Computed values

- NaLaZr2O6 (Imm2): HSE06@PBE theoretical smallest direct gap 5.799 eV
- TiO2 (P42/nmc), on the lattice of ZrO2: DFT (PBE) theoretical smallest direct gap 2.079 eV [observed: unstrained TiO2 (anatase, I41/amd): smallest direct gap = 3.98 eV (experiment quoted from earlier work)]
- SiGe (Pm), -3% uniaxial strain along [001]: WC (remark: doubtful: the gap is so narrow that the bands may be crossed or inverted) theoretical smallest direct gap 0.183 eV
- HfTiS4, two-dimensional (2D) nanosheet, isotropic in-plane strain of +2%: HSE06 hybrid DFT theoretical smallest direct gap 1.457 eV
- Hf3TiS8, two-dimensional (2D) nanosheet, isotropic in-plane strain of -2%: HSE06+D3(BJ) theoretical smallest direct gap 1.204 eV
- InAl2As2Sb (Imm2): HSE06 hybrid DFT theoretical smallest direct gap 1.400 eV
- K2PdCl4 (P4/mmm), +0.75% biaxial strain in the (001) plane: r2SCAN meta-GGA theoretical smallest direct gap 1.778 eV [observed: unstrained K2PdCl4 (P4/mmm): optical gap = 1.83 eV (single crystal, 8 K, optical absorption)]
- BaAl2HfO6 (R32), on the lattice of BaAl2TiO6: mBJ theoretical smallest direct gap 4.544 eV